Compound  Space group  Case  Functional  Remark  Result  experimental value
MgIr2PtGaGe(001) surface  Pnma  -  r2SCAN  -  surface energy σ 1.09 J m-2  -
L10 NiPt  P4/mmm  -  r2SCAN  -  mass per unit volume 16.07 g cm⁻³; formation energy with respect to competing phases -14 meV per atom; cohesive energy (E_coh) 5.27 eV/atom; DOS(E_F) 1.00 per eV per atom  -
Ba7Sr16MgFe16N32  Pm  -  r2SCAN  -  net magnetic moment μ 0.00 μ_B/atom  -
BaIr2Al2  P4/nmm  (001) surface  r2SCAN+rVV10  -  surface energy σ 0.31 J m-2  -
Zn3SeO4F4  P2/m  -  r2SCAN+rVV10  -  cell volume per atom 10.7 A^3/atom  -
Zn3Ge5Re4O6N10  R3m  -  r2SCAN  -  mass per unit volume 8.74 g cm⁻³; formation energy with respect to competing phases -11 meV per atom; cohesive energy (E_coh) 4.99 eV/atom  -
Sc4Co7Ge  P-3m1  -  r2SCAN  -  theoretical electronic band gap 0.00 eV  -
Al2S3  C2/m  -  r2SCAN  -  net magnetic moment μ 0.00 μ_B/atom  -
spinel CdGa2O4  Fd-3m  (311) surface  r2SCAN  may be polar  surface energy σ 1.33 J m-2  -
CaZn(CO3)2  R-3  (11-26) surface  r2SCAN  perhaps lowered by a distortion  surface energy σ 0.66 J m-2  -
Ba3Tb4O9  R32  -  HSE06  4f levels left out  theoretical direct gap E_g^dir 4.69 eV  -
α-LiFe5O8  -  -  r2SCAN+U  -  cell volume per atom 10.4 A^3/atom  volume = 10.32 Å³/atom (diffraction)
Mn2Co2GaAl3  C2/m  neutral Mn vacancy  r2SCAN  -  change in net magnetic moment per vacancy 4.01 μ_B  -
RbK4Ba3Bi4Hf4O24  P-43m  -  r2SCAN  -  net magnetic moment μ 0.00 μ_B/atom  -
Pb4O3Br2  Ccce  (111) surface, against: water  band alignment (HSE06, as a correction to r2SCAN+rVV10)  about 0.4 eV less on a face of like energy  E(O₂/H₂O) − E_V (HSE06, pH 7) 0.26 eV; lower of the HER and OER driving forces at pH 7 for the most stable facet (HSE06) 0.26 eV  -
Ca4IrIn  F-43m  -  r2SCAN  -  bulk modulus B 38 GPa  -
Ni6ZnGa5  P-3m1  slab: large  r2SCAN  -  DFT-r2SCAN adsorption energy of atomic hydrogen -0.43 eV; r²SCAN adsorption energy difference ΔE_H* − ΔE_Cl* 0.58 eV  -
NaVO3  Pbcn  -  r2SCAN  -  mass per unit volume 2.90 g cm⁻³; formation energy with respect to competing phases -45 meV per atom; cohesive energy (E_coh) 5.36 eV/atom  NaVO3 (β, metamunirite, Pnma): density = 2.877 g/cm³ (synthetic, specific gravity)
MnPd4In  P2/m  -  r2SCAN  -  bulk modulus B 150 GPa  -
Gd4O3(O2)3  Cm  -  r2SCAN+rVV10  the magnetic order is undecided  net magnetic moment μ 0.00 μ_B/atom  -
HfCl2  R3m  -  r2SCAN+rVV10  -  bulk modulus B 44 GPa  -
CuZnGaSe3(010) surface  Cm  -  r2SCAN  -  surface energy σ 0.39 J m-2  -
Ti2Cd2O  P-3m1  -  r2SCAN  -  weighted surface energy of the Wulff shape 0.95 J m-2; Wulff area fraction of the main facet family 33 %; degree of flatness of the equilibrium particle shape 1.29; elongation of the equilibrium crystal shape 1; sphericity of the Wulff shape 0.88; formation energy ΔE_f for a 5 nm crystallite -0.979 eV/atom  -
Ti2CBi  R-3m  -  r2SCAN+rVV10  -  bulk modulus B 122 GPa  -